Computed values

LDA gives LiMgSCl [P4/nmm] an attenuation length at a wavelength of 30.4 nm from time-dependent DFT of 547.8 nm, an attenuation length at a wavelength of 58.4 nm from time-dependent DFT of 16.1 nm, a R(30.4 nm) from TDDFT of 0.18 %, a R(58.4 nm) from TDDFT of 7.8 % and an optical penetration depth at 30.4 nm divided by that at 58.4 nm of 34.0. r2SCAN predicts that TlF [#221] has a net magnetization of 0.00 μB per atom. r2SCAN with independent particles and G0W0's gap gives LaRbO₂ [#166] an electronic contribution to the relative permittivity at the independent-particle level of 3.29. the Bethe-Salpeter equation (on r2SCAN's bands) gives Cs2SiB4O9 [C2] (gap: G0W0) a Bethe-Salpeter binding energy Eb of the first singlet exciton of 1.125 eV, a splitting between the lowest singlet and the lowest bright exciton of 885 meV, an energy of the first non-dark singlet exciton relative to the lowest singlet of 0.000 meV, a total oscillator strength f_tot of the first bright exciton of 0.13 per nm³ and an oscillator strength of the first bright exciton along its strongest polarization direction of 0.4 per nm³. r2SCAN predicts that V₂TiCa₂F₁₈ [#2] has a ΔHf of -3.45 eV atom⁻¹. r2SCAN+rVV10 predicts that NbNaOF₄ [#9] has a D_calc of 3.36 g/cm3, a decomposition energy (negative if stable) of -4 meV atom⁻¹ and a cohesive energy of 5.31 eV atom⁻¹. r2SCAN+D4 predicts that NbSe₂Cl₂ [#12] has an electron effective mass for density of states calculations of 5.59 m_e, a minimum energy separation to the next conduction band for states near the CBM of 0.76 eV, an electron effective mass in the lightest direction of 0.26 m_e, a m*e along the heaviest axis of 15.82 m_e, an energy separation to the next conduction band at the CBM of 0.95 eV and a hole DOS mass of 3.03 m_e. r2SCAN+rVV10 gives AlLi₃As₂ [#72] (remark: without LO-TO splitting) a top zone-centre optical mode of 484 cm^-1. PBEsol predicts that HgLi₇ [#200] (wavelength: 555, thickness: 10) has a lowest principal plasma energy of 5.32 eV, an intermediate-to-maximum principal plasma frequency ratio of 1, an optical reflectance for 555 nm light of 85 %, a LSPR quality factor −ε′/ε″ (λ = 555 nm) of 3.36, a CIE 1976 lightness (L*) of 94 and a CIELAB red–green component of -4. r2SCAN+rVV10 predicts that Ga₂HgSe₂ [#164] has a D_calc of 6.41 g/cm3 and a cohesive energy of 2.90 eV atom⁻¹. PBEsol predicts that GaSc₃S₆ [#36] has an average volume per atom of 19.2 Å³ per atom. PBEsol against the same structure gives rock-salt HfN (compare: structure) a relative energy ΔE_PBEsol referenced to the lower-energy structure reported for the trial of 19 meV atom⁻¹. When TlSr (Pm-3m) is measured, the volume is 32.58 Å³/atom (diffraction). LDA gives TlSr [#221] an average volume per atom of 30.8 Å³ per atom. r2SCAN, for the best-conducting or the mean polarisation predicts that InAg₂Ti₂ [#139] (remark: above a zero of ε1 at 0.97 eV that is too damped to count) has an energy ħω_pl of the lowest plasma resonance (highest-conductivity or mean polarisation) of 11.79 eV. PBEsol gives RuScSb [#139] a ΔHf of -0.72 eV atom⁻¹. r2SCAN gives LaIn3 [Pm-3m] a frequency of the highest optical mode at q = 0 neglecting LO–TO splitting of 143 cm^-1, a minimum optical vibrational frequency of 69 cm^-1 and a ν(La) for oscillation in unison with its own images of 109 cm^-1. HSE06 gives NaAlBrCl3 [Cm] a calculated energy gap of 5.70 eV. Boltzmann equation in r2SCAN predicts that Ge₂ON₂ [#36] (temperature: 300) has a lattice thermal conductivity (κxx + κyy + κzz)/3 at 300 K in r2SCAN of 41.29 W/(m K), a smallest principal value of the lattice thermal conductivity tensor at 300 K from the Boltzmann transport equation with r²SCAN of 31.47 W/(m K), a r2SCAN Boltzmann-transport lattice thermal conductivity anisotropy (highest/lowest direction) at 300 K of 1.54, an average frequency-normalised phonon broadening at 300 K at the r2SCAN level of 0.6 % and a wave-like tunneling fraction of the lattice thermal conductivity at 300 K from the Boltzmann transport equation with r2SCAN of 0.0 %. HSE06 predicts that CsClF₄ [#12] has a net magnetization of 0.00 μB per atom. r2SCAN+rVV10 gives Pa₂CsS₆ [#71] a D_calc of 5.71 g/cm3, a decomposition energy (negative if stable) of 97 meV atom⁻¹, a cohesive energy of 5.28 eV atom⁻¹ and a density of states at the Fermi level of 0.48 per eV per atom. PBEsol, from the optical spectrum predicts that GaPd₂Sr [#166] (wavelength: 800, thickness: 10) has a Drude plasma energy ħω_p of 5.85 eV. r2SCAN+rVV10 gives HgPd₂ [#71] a D_calc of 14.04 g/cm3, a cohesive energy of 3.42 eV atom⁻¹ and a density of states at the Fermi level of 0.366 per eV per atom. HSE06 predicts that BiPS4 [P-1] has a calculated energy gap of 2.74 eV. r2SCAN gives CdMgO₂ [#166] an electron effective mass for density of states calculations of 0.26 m_e, an electron effective mass in the lightest direction of 0.24 m_e, a m*e along the heaviest axis of 0.28 m_e, an energy separation to the next conduction band at the CBM of 4.78 eV, a hole DOS mass of 10.63 m_e and a minimum eigenvalue of the hole effective-mass tensor of 0.78 m_e.